First-principles data

With r²SCAN, we obtain for BiTl$_4$ [R$\bar{3}$m, rhombohedral] a volume of 30.7 Å³/atom. Calculations on Na2SO3 [P-3] with r²SCAN+U+rVV10 yield a volume of 12.7 Å³/atom. When it is measured, the volume is 13.10 Å³/atom (diffraction). With r²SCAN+rVV10, we obtain for SnAuBa [Imm2, orthorhombic] a volume of 28.7 Å³/atom. With r²SCAN, we obtain for In$_2$Cu$_2$SeS$_3$ [C2, monoclinic] a volume of 22.0 Å³/atom.